With DFT (r2SCAN), we obtain for magnesium-site gold (Au_{Mg}) (14-fold site) in tetragonal Mg₃Ag₄Al [I4/mmm] (3.7% Au-doped) a length of lattice vector a of 4.599 angstrom, a c of 13.15 angstrom, a ⟨d_NN⟩ (dopant site, 14-fold coordination) of 3.030 angstrom and a relative change in volume per atom of -0.182 %.
With r2SCAN+D3(BJ), we obtain for In substituting for Sn in WSnS2Se2 [P-6m2] (1 in 4) a length of lattice vector a of 3.425 angstrom, a c of 12.70 angstrom, a ⟨d_NN⟩ (dopant site, 6-fold coordination) of 2.668 angstrom and a relative change in volume per atom of -0.247 %.
Calculations on tetragonal CaZrIr₂ [P4/mmm] with DFT (r2SCAN) yield a length of lattice vector a of 3.239 angstrom and a c of 7.175 angstrom.
With r2SCAN+D3(BJ), we obtain for rubidium-site strontium (Sr_{Rb}) in monoclinic RbNbOBr₄ [C2] (1 out of 4) a length of lattice vector a of 13.24 angstrom, a b of 4.045 angstrom, a c of 7.587 angstrom, a ⟨d_NN⟩ (dopant site, 8-fold coordination) of 3.239 angstrom and a relative change in volume per atom of -2.499 %.
With DFT-PBEsol, we obtain for Co substituting for Mn (15-fold site) in Mn5Si3 [P63/mcm] (1 in 20) (remark: doubtful) a length of lattice vector a of 6.671 angstrom, a c of 4.560 angstrom, a ⟨d_NN⟩ (dopant site, 15-fold coordination) of 2.664 angstrom and a relative change in volume per atom of 0.971 %.
Calculations on trigonal Y₃Sc₂InN₆ [P3̄m1] with DFT (r2SCAN) yield a length of lattice vector a of 3.351 angstrom and a c of 16.29 angstrom.
Calculations on AlN [Fm-3m] with hybrid DFT (HSE06) yield a length of lattice vector a of 4.031 angstrom, a theoretical density of 4.156 g/cm³, an average distance from each atom to its closest neighbor of 2.016 angstrom and a mean interatomic distance between aluminum and its 6 nearest neighbouring atoms of 2.016 angstrom. As measured, AlN (Fm-3m) has a = 4.045 Å (powder). As measured, AlN (P63mc) has a density of 3.23 g/cm³ (298 K).
Calculations on titanium-site tin (Sn_{Ti}) in Ruddlesden-Popper Sr₂TiO₄ (1 out of 5) with DFT (r2SCAN) yield a length of lattice vector a of 3.921 angstrom, a c of 12.60 angstrom, a ⟨d_NN⟩ (dopant site, 6-fold coordination) of 2.034 angstrom and a relative change in volume per atom of 1.776 %.
Calculations on Sb4Te3 [R-3m] with r2SCAN+rVV10 yield a length of lattice vector a of 4.301 angstrom and a c of 84.54 angstrom. As measured, it has a = 4.275, c = 83.564 Å (293 K, diffraction).
With DFT (r2SCAN), we obtain for tetragonal Hf₃Si₂ [P4/mbm] a length of lattice vector a of 7.006 angstrom, a c of 3.655 angstrom, a theoretical density of 10.95 g/cm³, an average distance from each atom to its closest neighbor of 2.622 angstrom and a shortest interatomic distance of 2.450 angstrom. Experimentally, Hf3Si2 (P4/mbm) has a = 6.988, c = 3.675 Å (X-ray diffraction) and a density of 10.92 g/cm³ (U3Si2 type).
Calculations on gallium-site selenium (Se_{Ga}) in 3C-GaP (1 out of 16) with DFT (r2SCAN) yield a length of lattice vector a of 5.484 angstrom, a ⟨d_NN⟩ (dopant site, 4-fold coordination) of 2.603 angstrom and a relative change in volume per atom of 1.835 %.
With hybrid DFT (HSE06), we obtain for monoclinic Cs₂NiAs₂ [C2/c] a length of lattice vector a of 7.244 angstrom, a b of 14.68 angstrom and a c of 6.165 angstrom.
Calculations on indium-site tin (Sn_{In}) (12-fold site) in tetragonal CeIrIn₅ [P4/mmm] (1 out of 20) with DFT-PBEsol yield a length of lattice vector a of 4.646 angstrom, a c of 7.425 angstrom, a ⟨d_NN⟩ (dopant site, 12-fold coordination) of 3.256 angstrom and a relative change in volume per atom of 0.129 %.
Calculations on hexagonal URe₂ with DFT-PBEsol yield a length of lattice vector a of 5.473 angstrom, a c of 8.122 angstrom, a theoretical density of 19.24 g/cm³, an average distance from each atom to its closest neighbor of 2.615 angstrom and a mean U NN distance of 2.646 angstrom. Measurements on it find a = 5.433, c = 8.561 Å (MgZn2 type, high-temperature form).
Calculations on orthorhombic In₃AlP₂Sb₂ [Cmm2] with hybrid DFT (HSE06) yield a length of lattice vector a of 8.600 angstrom, a b of 8.675 angstrom and a c of 6.131 angstrom.
Calculations on Al substituting for Pt in Y4Rh3Pt [P4/mmm] (1 in 4) with DFT (r2SCAN) yield a length of lattice vector a of 4.853 angstrom, a c of 6.924 angstrom, a ⟨d_NN⟩ (dopant site, 8-fold coordination) of 3.041 angstrom and a relative change in volume per atom of 0.741 %.
Calculations on vanadium-site niobium (Nb_{V}) in trirutile Ta₂VO₆ (1 out of 4) with DFT (r2SCAN) (remark: not the ground state) yield a length of lattice vector a of 4.820 angstrom, a c of 9.017 angstrom, a ⟨d_NN⟩ (dopant site, 6-fold coordination) of 2.114 angstrom and a relative change in volume per atom of 0.958 %.
Calculations on triclinic LaTiO₃ [P1̄] with DFT (r2SCAN) yield a length of lattice vector a of 3.882 angstrom, a b of 5.900 angstrom and a c of 6.874 angstrom.
With DFT (r2SCAN), we obtain for cubic ScHfRhCo [F4̄3m] a length of lattice vector a of 6.409 angstrom.
Calculations on monoclinic Sc₂Ga₂AlN₅ [C2/m] with DFT (r2SCAN) yield a length of lattice vector a of 10.05 angstrom, a b of 3.033 angstrom and a c of 7.448 angstrom.
With DFT (r2SCAN), we obtain for Ca4Cu [P-1] a length of lattice vector a of 6.435 angstrom, a b of 7.411 angstrom and a c of 8.549 angstrom.
Calculations on Pt7PdGe2Si6 [Pm] with DFT (r2SCAN) yield a length of lattice vector a of 5.658 angstrom, a b of 3.611 angstrom and a c of 12.05 angstrom.
With DFT-PBEsol, we obtain for InSb-IV [Cmcm] a length of lattice vector a of 6.032 angstrom, a b of 6.145 angstrom and a c of 17.64 angstrom.
With DFT (r2SCAN), we obtain for antimony-site tin (Sn_{Sb}) (next to 2 Nb and 8 Ti) in monoclinic Ti₈Nb₂CrSb₅ [C2] (1 out of 10) a length of lattice vector a of 11.75 angstrom, a b of 10.48 angstrom, a c of 5.303 angstrom, a ⟨d_NN⟩ (dopant site, 10-fold coordination) of 2.916 angstrom and a relative change in volume per atom of 0.102 %.
Calculations on Tl2HgSiTe4 [I-42m] with hybrid DFT (HSE06) yield a length of lattice vector a of 8.561 angstrom, a c of 7.145 angstrom, a theoretical density of 7.279 g/cm³, an average distance from each atom to its closest neighbor of 2.828 angstrom and a mean interatomic distance between mercury and its 4 nearest neighbouring atoms of 2.869 angstrom. As measured, Tl2HgSiTe4 (I-42m) has a = 8.393, c = 7.04 Å (tetragonal) and a density of 7.687 g/cm³ (tetragonal, X-ray density).
With DFT (r2SCAN), we obtain for orthorhombic MoSiGe [Cmmm] a length of lattice vector a of 4.619 angstrom, a b of 8.006 angstrom, a c of 4.613 angstrom, a theoretical density of 7.658 g/cm³, an average distance from each atom to its closest neighbor of 2.618 angstrom and a mean interatomic distance between molybdenum and its 10 nearest neighbouring atoms of 2.660 angstrom.
With DFT (r2SCAN), we obtain for monoclinic MnSb₄Se₇ [C2/m] (remark: not the ground state) a length of lattice vector a of 13.38 angstrom, a b of 4.030 angstrom and a c of 12.74 angstrom.
Calculations on tetragonal Sr₂MgAu₄Ge₃ [P4̄m2] with DFT (r2SCAN) yield a length of lattice vector a of 4.465 angstrom and a c of 10.90 angstrom.
Calculations on carbon-site bromine (Br_{C}) in β-SiC (12.5% Br-doped) with DFT (r2SCAN) yield a length of lattice vector a of 4.493 angstrom, a ⟨d_NN⟩ (dopant site, 4-fold coordination) of 2.384 angstrom and a relative change in volume per atom of 9.726 %.
Calculations on CdZn4Se3Te2 [Imm2] with DFT-PBEsol yield a length of lattice vector a of 4.160 angstrom, a b of 4.180 angstrom, a c of 29.52 angstrom, a theoretical density of 5.603 g/cm³, an average distance from each atom to its closest neighbor of 2.515 angstrom and a shortest interatomic distance of 2.472 angstrom.
With r2SCAN+D3(BJ), we obtain for Ga substituting for In (site 3 of 3) in In3Se2S [C2/m] (1 in 18) a length of lattice vector a of 11.55 angstrom, a b of 4.028 angstrom, a c of 14.18 angstrom, a ⟨d_NN⟩ (dopant site, 4-fold coordination) of 2.537 angstrom and a relative change in volume per atom of -0.565 %.
With DFT (r2SCAN), we obtain for zirconium-site niobium (Nb_{Zr}) (13-fold site) in triclinic Zr₆ZnN [P1̄] (1 out of 18) a length of lattice vector a of 5.078 angstrom, a b of 5.748 angstrom, a c of 5.910 angstrom, a mean nearest-neighbor distance d_NN of the dopant site of 2.169 angstrom and a relative change in volume per atom of -1.085 %.